Computed values

compound; space group; system; theory; remark; result; lab value
monoclinic WO3; P2_1/c; on the r2SCAN structure; G0W0 and the Bethe-Salpeter equation, for the lowest exciton, which may be dark or indirect; -; theoretical optical band gap 2.70 eV; band gap 2.6 eV (bulk)
FeB-type HfSi; -; -; PBE; -; volume 17 Å3/atom; volume 16.97 Å³/atom (diffraction)
delafossite PdCrO2; -; -; vdW-DF2; in its own antiferromagnetic order; net magnetic moment μ 0.0 μB per atom; -
orthorhombic perovskite SrPbO3; -; -; r2SCANh; -; theoretical min. direct gap 1.47 eV; band gap 1.76 eV (optical)
AlB2-type CrB2; P6/mmm; -; BLYP; -; "orientation-averaged shear modulus G 163 GPa; isotropic Young's modulus 393 GPa; aggregate Poisson's ratio 0.210; C11 558 GPa; C12 120 GPa; C13 82.4 GPa"; shear modulus 175 GPa (single crystal, 300 K, rectangular parallelepiped resonance), Young's modulus 540 GPa, Poisson's ratio 0.207 (300 K, Hill average of measured elastic constants), C11 583.7 GPa (single crystal, 300 K, rectangular parallelepiped resonance), C12 117.3 GPa (single crystal, 300 K, rectangular parallelepiped resonance), C13 119.7 GPa (single crystal, 300 K, rectangular parallelepiped resonance)
normal spinel MgAl2O4; -; -; rVV10; -; volume 10 Å3/atom; volume 9.87 Å³/atom (diffraction)
Sn4As3; R-3m; -; BLYP; -; "cell parameter a 4.257 angstrom; unit-cell edge length c 39.115 angstrom"; a = 4.087, c = 36.045 Å (X-ray diffraction)
Na2Mg(CO3)2; R-3; -; SCAN; -; volume 10 Å3/atom; volume 10.52 Å³/atom (diffraction)
tolbachite (CuCl2); -; -; optB88-vdW; -; volume 22 Å3/atom; volume 21.92 Å³/atom (diffraction)
Bi2ZnB2O7; Pba2; -; SCAN; -; "C33 182 GPa; C44 58.6 GPa; C66 49.1 GPa"; -
rhombohedral Bi; R-3m; -; HSE06+D3, Reuss's bound, as under hydrostatic pressure; -; bulk modulus B0 45 GPa; bulk modulus 31.5 GPa (I)
PdGa; P213; -; r2SCAN-L; -; cell parameter a 4.949 angstrom; a = 4.88 Å (FeSi type (B20))
PbVO2(SeO3)F; Pbca; -; vdW-DF3-opt2; -; volume 14 Å3/atom; volume 14.46 Å³/atom (293 K, diffraction)
BaSi2O5; Pnma; -; r2SCAN+rVV10; -; enthalpy of formation -3.2 eV atom⁻¹; formation enthalpy -609 kcal/mol (298 K)
pyrite-type ZnS2; -; -; r2SCANh; -; volume 18 Å3/atom; -
filled skutterudite CeFe4P12; Im-3; -; HSEsol; -; spin magnetic moment of Ce 0.72 μ_B; -
alpha-Tl; -; -; r2SCAN+D4; -; volume 30 Å3/atom; volume 28.04 Å³/atom (5 K, diffraction)
ZnTa2O6; P4_2/mnm; -; revPBE; -; enthalpy of formation -2.4 eV atom⁻¹; -
KSb; P2_1/c; on the r2SCAN+rVV10 structure; mTASK; -; theoretical min. direct gap 1.75 eV; band gap 0.9 eV
zincblende BAs; -; -; B3LYP; -; "C33 280 GPa; C44 152 GPa; C66 152 GPa"; C44 173 GPa (single crystal, 295 K, picosecond interferometry)
BaTe4O9; C2/c; on the r2SCAN+rVV10 structure; r2SCAN; -; ion-clamped dielectric constant 4.21; -
BaMgF4; Cmc2_1; -; LDA; -; "orientation-averaged shear modulus G 35.6 GPa; isotropic Young's modulus 90.6 GPa; aggregate Poisson's ratio 0.272; C11 161 GPa; C12 40.4 GPa; C13 73.6 GPa"; shear modulus 33.18 GPa (orthorhombic, 293 K, Hill average of single-crystal constants, ultrasonic pulse), Poisson's ratio 0.269 (orthorhombic, 293 K, Hill average of single-crystal constants, ultrasonic pulse)
antiferroelectric KCN; -; -; HSE06; -; enthalpy of formation -0.3 eV atom⁻¹; KCN (Fm-3m): formation enthalpy -113 kJ/mol (298 K)
Nb2CAs MAX phase; -; -; OFR2; -; "cell parameter a 3.334 angstrom; unit-cell edge length c 11.850 angstrom"; a = 3.322, c = 11.911 Å (293 K, powder XRD)